SrZn2Ge2 (I4/mmm): theory against experiment

Band gap. Measurements give 0 eV (metallic, no gap). Calculations give 0.00 eV with DFT (LDA), 0.00 eV with PBEsol+D3(BJ), 0.00 eV with r2SCAN+rVV10, 0.00 eV with BLYP, 0.00 eV with DFT-PBEsol, 0.00 eV with DFT-PBE, 0.00 eV with r2SCAN+D3(BJ), 0.00 eV with WC, 0.00 eV with revPBE, 0.00 eV with RPBE, 0.00 eV with DFT-r2SCAN and 0.00 eV with optB88-vdW.

Lattice constant c. In the lab it is 10.61 Å and 10.632 Å (powder XRD). Calculations give 10.55 Å with DFT-r2SCAN and 10.48 Å with DFT-PBEsol.

Lattice constant a. In the lab it is 4.37 Å and 4.391 Å (powder XRD). Calculations give 4.353 Å with DFT-PBEsol and 4.386 Å with DFT-r2SCAN.